Computed values

According to HSEsol, the (110) surface of La5Ag3 (space group P4/mmm) (8.0 Å film) has a calculated energy gap of 0.00 eV.
At the TASK level, the (110) surface of Au4Ag5 (space group I4/mmm) (12.2 Å film) shows a calculated energy gap of 0.00 eV.
At the TASK level, KCuSe (space group P63/mmc) shows a calculated energy gap of 1.41 eV.
According to HISS, a (010)-oriented surface of K2S2O5 (space group P2_1/m, #11) (6.1 Å film) has a calculated energy gap of 5.34 eV.
At the HSE06 level, the (110) surface of NbN (space group I41md) (6.1 Å film) shows a calculated energy gap of 0.65 eV. As measured, bulk NbN (Fm-3m) has a band gap of 0 eV (a metal, no gap).
At the rVV10 level, ZrSeTe (space group Cm) shows a calculated energy gap of 0.00 eV.
At the HSE06 level, a (100)-oriented surface of TaRuRhGa (space group I-4m2, #119) (4.1 Å film) shows a calculated energy gap of 0.00 eV.
At the HSE06 level, a (001)-oriented surface of TlCdBr3 (space group Pnma, #62) (22.8 Å film) shows a calculated energy gap of 3.71 eV.
At the HSEsol+SOC level, a (0001) slab of Ni2AgIn2 (about 10 Å thick (on the ordered crystal's own axes), with Bi for the outermost In) shows a calculated energy gap of 0.00 eV.
According to MS0, Ca4Pb6As6O24BrCl (space group P-3, #147) has a calculated energy gap of 3.67 eV.
According to HSE06, a (010)-oriented surface of In3NAsSb (space group Cm, #8) (6.1 Å film) has a calculated energy gap of 1.17 eV.
At the HISS level, a (110) slab of Ta8Zn (about 14 Å thick, with Zr for the outermost Ta) shows a calculated energy gap of 0.00 eV.
At the HSE06 level, the (010) surface of Cs2Al2P2S (space group C2/m) (9.9 Å film) shows a calculated energy gap of 2.31 eV.
At the HISS level, the (010) surface of Sr3Al2Ge2 (space group Immm) (7.2 Å film) shows a calculated energy gap of 0.00 eV.
At the PBEsol+DMFT level, BaEr2NiO5 (space group Immm, #71) (remark: 4f levels left out) shows a calculated energy gap of 2.00 eV.
At the HSEsol level, Ca3Ni7SiGe (space group R3m, #160) shows a calculated energy gap of 0.00 eV.
According to HSE06, a (110)-oriented surface of Hf2CrRh (space group P4/mmm, #123) (9.0 Å film) has a calculated energy gap of 0.00 eV.
At the HSE06 level, a (111)-oriented surface of Ni6BSn2 (space group Fm-3m, #225) (17.4 Å film) shows a calculated energy gap of 0.00 eV.
At the PBEsol+D3(BJ) level, a (001)-oriented surface of CaMgS2 (space group Cmcm, #63) (16.4 Å film) shows a calculated energy gap of 3.03 eV.
According to HSE06, the (110) surface of V2Ir3Zn (space group P4/mmm) (7.9 Å film) has a calculated energy gap of 0.00 eV.
At the HSE03 level, a (001)-oriented surface of SrMgZn (space group P4/nmm, #129) (8.0 Å film) shows a calculated energy gap of 0.00 eV.
At the HSE06 level, BaPb2Sc4O9 (space group R-3m) shows a calculated energy gap of 3.38 eV.
According to HSE06, Ru3GaAl2 (space group Cmmm, #65) has a calculated energy gap of 0.00 eV.
According to HSE06, a (001)-oriented surface of YbNi4P2 (space group P4_2/mnm, #136) (3.5 Å film) has a calculated energy gap of 0.00 eV. Experimentally, bulk YbNi4P2 (P42/mnm) has a band gap of 0 eV (metallic, no gap).
According to HSE06, the (110) surface of Au4Al3 (space group I4/mmm) (7.3 Å film) has a calculated energy gap of 0.00 eV.
According to r²SCAN+SOC, PdTl2 (space group I4/mcm) has a calculated energy gap of 0.00 eV. Experimentally, it has a band gap of 0 eV (C16, a metal, no gap).
According to GW (G0W0@r²SCAN), CuI2Cl (space group P2_1/m, #11) has a calculated energy gap of 1.28 eV.
According to HISS+SOC, a (101)-oriented surface of TaRh (space group P4/mmm, #123) (4.6 Å film) has a calculated energy gap of 0.00 eV. As measured, bulk TaRh (phase not stated) has a band gap of 0 eV (a metal, no gap).
According to HSE06, a (001)-oriented surface of Na4SnSe4 (space group P-42_1c, #114) (10.9 Å film) has a calculated energy gap of 2.62 eV. In the lab, bulk Na4SnSe4 (tetragonal) shows a band gap of 2.17 eV (single crystal).
At the PBEsol level, a (010)-oriented surface of Fe2GeO5 (space group Cmcm, #63) (9.8 Å film) shows a calculated energy gap of 0.00 eV.
According to PBEsol, CaS2 (space group Immm, #71) has a calculated energy gap of 0.00 eV.
According to HSE06, SrMn2F6 (space group C2/m) (remark: not the ground state) has a calculated energy gap of 4.49 eV.